Crystal, Space group, Case, Method, Remark, Result, observed
K2SnTe5, No. 140, -, r2SCAN+rVV10, -, density 5.03 g/cm³; energy above competing phases -20 meV/atom; cohesive energy 2.88 eV/atom, "density 5.08 g/cm³ (tetragonal, direct density measurement)"
Fe4Pd5, I4/mmm, (100) surface, DFT-r2SCAN, -, work function 4.44 eV, -
Cu2MgSiSe2S2, No. 5, -, "r2SCANh, of the electrons alone, at long wavelengths", -, birefringence 0.048; refractive index 2.458, -
Al(SO4)F, No. 2, -, r2SCAN+rVV10, -, bulk modulus 82 GPa, -
LuCuO3, No. 62, -, BSE on r2SCAN, -, linear dichroism of the O K edge 2.78 Mb; depth of the O K edge's first peak under the conduction band by the Bethe-Salpeter equation 0.7 eV, -
Ag2HgSnS4, Pmn21, -, r2SCAN+rVV10, without LO-TO splitting, highest zone-center phonon frequency 349 cm-1, -
CsTbTe4, No. 125, -, DFT-r2SCAN, -, lattice thermal conductivity in its best direction at 300 K by the Boltzmann equation in r2SCAN 1.24 W/(m K), -
Cu2GaAlTe4, No. 82, temperature: 300, r2SCAN+rVV10, -, lattice thermal conductivity in its best direction at 300 K by the Boltzmann equation in r2SCAN 12.35 W/(m K); mean lattice thermal conductivity with one isotope of each element at 300 K by the Boltzmann equation in r2SCAN 12.51 W/(m K); share of the heat-carrying phonons' scattering that is by four-phonon collisions at 300 K by the Boltzmann equation in r2SCAN 16.3 %; free path beyond which half of the heat is carried at 300 K by the Boltzmann equation in r2SCAN 287.3 nm; lattice thermal conductivity along a at 300 K by the Boltzmann equation in r2SCAN 12.35 W/(m K); lattice thermal conductivity along b at 300 K by the Boltzmann equation in r2SCAN 12.35 W/(m K), -
rhombohedral Ni3Se2, -, -, G0W0@r2SCAN, -, inelastic mean free path of electrons at 5 eV by G0W0 1.5 nm; lifetime of holes at 2 eV by G0W0 3.0 fs; inelastic mean free path of holes at 2 eV by G0W0 0.3 nm, -
melilite-type Ba2ZnGe2O7, -, -, r2SCAN+U, -, density 5.09 g/cm³; energy above competing phases -22 meV/atom, -
Bi3FeO7, No. 4, -, DFT-r2SCAN, -, formation energy -1.22 eV/atom, -
Ni6AlGe, No. 123, -, DFT-r2SCAN, -, largest atomic moment 0.33 μB; magnetisation 0.17 T; size of the spin polarisation at Fermi level 73 %; lead of parallel spins over the best other order 12 meV per magnetic atom, -
CdZn3O4, No. 215, -, Boltzmann equation in the hybrid HSE06, -, "share of the lattice thermal conductivity that is tunnelling between modes at 300 K by the Boltzmann equation in HSE06 1.38 %; ratio of the best direction's lattice thermal conductivity to the worst's at 300 K by the Boltzmann equation in HSE06 1.00; lattice thermal conductivity in its worst direction at 300 K by the Boltzmann equation in HSE06 22.18 W/(m K); mean width of the phonons, as a share of their frequency, at 300 K by the Boltzmann equation in HSE06 1.06 %; mean lattice thermal conductivity in HSE06 at 300 K 22.2 W/(m K)", -
Sc3Sb2Se, No. 71, -, DFT-r2SCAN, -, density 5.32 g/cm³; energy above competing phases 20 meV/atom; cohesive energy 4.63 eV/atom; states at Fermi level 0.37 per eV per atom, -
KY(SeO3)2, No. 62, -, DFT-r2SCAN, -, lattice thermal conductivity in its best direction at 300 K by the Boltzmann equation in r2SCAN 1.65 W/(m K), -
alpha-NbO2(100) surface, No. 88, -, DFT-r2SCAN, -, work function 3.89 eV, -
BiScO4, No. 65, "wavelength: 580, thickness: 500, diameter: 5, bias: 0, gap: HSE06, bands: semilocal", "HSE06, with r2SCAN's spin-orbit correction", -, calculated band gap in the photodiode 1.78 eV, -
DyNiIn, P-62m, element: Ni, "PBEsol, harmonic", -, root-mean-square displacement of Ni along one axis at 298 K by PBEsol 0.097 Å, -
Nb2B3, No. 63, -, DFT-r2SCAN, -, phonon-limited resistivity at 300 K along the best direction 9.11 μΩ cm, -
LiAlO2, No. 166, temperature: 300, "Boltzmann equation in PET-OMat, on a structure that the potential relaxed and DFT didn't", -, share of the lattice thermal conductivity that is tunnelling between modes at 300 K by the Boltzmann equation in a learned potential 3.04 %; share of the heat-carrying phonons' scattering that is by four-phonon collisions at 300 K by the Boltzmann equation in a learned potential 19.5 %; free path beyond which half of the heat is carried at 300 K by the Boltzmann equation in a learned potential 11.0 nm; lattice thermal conductivity along a at 300 K by the Boltzmann equation in a learned potential 20.90 W/(m K); lattice thermal conductivity along b at 300 K by the Boltzmann equation in a learned potential 20.90 W/(m K); lattice thermal conductivity along c at 300 K by the Boltzmann equation in a learned potential 8.36 W/(m K), "LiAlO2 (P41212): thermal conductivity 13.5 W/(m K) (300 K, experimental value quoted from Ortiz et al.)"
Li2CaSiO4, No. 121, -, DFT-HSE06, -, calculated least direct gap 7.73 eV, -
In2TeO6, P321, -, DFT-HSE06, -, "electronic permittivity 3.78; lowest optical vibration at Γ 103 cm⁻¹; highest vibration at Γ, with the longitudinal shift 790 cm⁻¹", -
Ag2HgSiTe4(103) surface, No. 121, -, r2SCAN+rVV10, -, surface energy 0.42 J/m2, -
Ag4TeSe5, I4/m, (310) surface, r2SCAN+rVV10, -, surface energy 0.49 J/m2, -
NaScGe2O6 pyroxene(110) surface, -, -, DFT-r2SCAN, -, ionization energy 7.42 eV, -
Zr2Te3, No. 148, -, DFT-r2SCAN, -, bulk modulus 54 GPa, -
HfNbC2, No. 166, -, "the Boltzmann equation for a metal (on r2SCAN's electron-phonon coupling, with PBEsol's spin-orbit correction)", -, "mean free path of electrons at 300 K in r2SCAN, with any correction for spin-orbit coupling 5.0 nm; phonon-limited resistivity at 300 K 21.97 μΩ cm; resistivity at 300 K of a square wire 8 nm wide in r2SCAN, with any correction for spin-orbit coupling 34.9 μΩ cm; Drude lifetime of the electrons at 300 K in r2SCAN, with any correction for spin-orbit coupling 6.5 fs; ratio of the highest to the lowest resistivity by direction in r2SCAN, with any correction for spin-orbit coupling 1.14; phonon-limited resistivity at 300 K along the best direction in r2SCAN, with any correction for spin-orbit coupling 20.13 μΩ cm", -
Nb6InSb(312) surface, No. 200, -, DFT-r2SCAN, -, surface energy 2.09 J/m2, -
Hg2CdTe2S, No. 36, -, r2SCAN+rVV10, -, lattice thermal conductivity along a at 300 K by the Boltzmann equation in r2SCAN 0.40 W/(m K); lattice thermal conductivity along b at 300 K by the Boltzmann equation in r2SCAN 0.42 W/(m K); lattice thermal conductivity along c at 300 K by the Boltzmann equation in r2SCAN 0.50 W/(m K); free path beyond which half of the heat is carried at 300 K by the Boltzmann equation in r2SCAN 5.9 nm; mean lattice thermal conductivity with one isotope of each element at 300 K by the Boltzmann equation in r2SCAN 0.44 W/(m K); share of the heat-carrying phonons' scattering that is by four-phonon collisions at 300 K by the Boltzmann equation in r2SCAN 41.0 %, -
Rh7Sn, P4/mmm, -, "the Boltzmann equation for a metal (r2SCAN, scaled by Ziman's formula, with PBEsol's spin-orbit correction)", -, "phonon-limited resistivity at 77 K by Ziman's formula in r2SCAN, with any correction for spin-orbit coupling 3.60 μΩ cm", -
ZnAlSbSe, No. 160, -, r2SCAN+rVV10, -, lattice thermal conductivity along a at 300 K by the Boltzmann equation in r2SCAN 9.03 W/(m K); lattice thermal conductivity along b at 300 K by the Boltzmann equation in r2SCAN 9.03 W/(m K); lattice thermal conductivity along c at 300 K by the Boltzmann equation in r2SCAN 9.97 W/(m K); free path beyond which half of the heat is carried at 300 K by the Boltzmann equation in r2SCAN 74.9 nm; mean lattice thermal conductivity with one isotope of each element at 300 K by the Boltzmann equation in r2SCAN 9.53 W/(m K); share of the heat-carrying phonons' scattering that is by four-phonon collisions at 300 K by the Boltzmann equation in r2SCAN 13.5 %, -
LaSnO, No. 129, -, "Eliashberg theory (on r2SCAN's linear response, with PBEsol's spin-orbit correction)", -, "coherence length without defects in r2SCAN, with any correction for spin-orbit coupling 498 nm; product of λ and the phonons' mean square energy in r2SCAN, with any correction for spin-orbit coupling 88 meV²; logarithmic mean energy of the phonons that couple in r2SCAN, with any correction for spin-orbit coupling 8.0 meV", -